Calculated properties

HfV (Pm-3m) | vdW-DF-cx (remark: not the ground state) | calculated energy gap: 0.00 eV
ScLuTi2O6 (P-3m1), at 5 GPa | PBEsol | calculated energy gap: 0.00 eV
B3 AlAs | revPBE | calculated energy gap: 1.52 eV [measured: band gap 2.16 eV (approximate)]
cubic Ba2BiTaO6 | HSE06@PBE | calculated energy gap: 3.87 eV [measured: Ba2BiTaO6 (R-3): band gap 3.2 eV (film, 40 nm, optical absorption)]
α-Li3Sb | HSE06@PBE | calculated energy gap: 0.95 eV [measured: band gap 1.0 eV (hexagonal, n-type photocathode)]
Pb4SnSe5 (I4/mmm) | HSEsol | calculated energy gap: 0.30 eV
Ca2SbTaO6 (P4/mmm) | SCAN | calculated energy gap: 0.00 eV
Sr2H3NO6 (P-62m) | TASK | calculated energy gap: 3.89 eV